{"formula": "In2NAs", "sg": "P-4m2", "xc": "revPBE+D3(BJ)", "volume per atom [Å3/atom]": 21.5}
{"formula": "cubic ordered MgSe₀.₇₅S₀.₂₅", "sg": "Pm3̄m, #221", "xc": "GGA-PBEsol", "volume per atom [Å3/atom]": 19.5}
{"formula": "cubic Rb₂SiF₆", "sg": "Fm3̄m, #225", "case": "-0.5% uniaxial strain along [111]", "xc": "GGA-PBEsol", "volume per atom [Å3/atom]": 16.5}
{"formula": "monoclinic Hf₃NiSi₄", "sg": "Pm, #6", "case": "at 7.5 GPa", "xc": "PET-OMat-S (machine-learned potential)", "volume per atom [Å3/atom]": 15.3}
{"formula": "orthorhombic GaAl₂P₂As", "sg": "Imm2, #44", "xc": "PET-OMat-S (machine-learned potential)", "volume per atom [Å3/atom]": 21.7}
{"formula": "Cs6S2ICl", "sg": "P-6m2", "xc": "r²SCAN", "volume per atom [Å3/atom]": 51.7}
{"formula": "tetragonal CuInO₂", "sg": "P4mm, #99", "case": "at 8 GPa", "xc": "PBE+D3(BJ)", "volume per atom [Å3/atom]": 11.4, "observed": "CuInO2 (R-3m) at ambient pressure: volume = 13.60 Å³/atom (diffraction)"}
{"formula": "trigonal ordered CdS₀.₁₂₅Se₀.₅Te₀.₃₇₅", "sg": "P3m1, #156", "xc": "PET-OMAD-S (machine-learned potential)", "volume per atom [Å3/atom]": 29.9}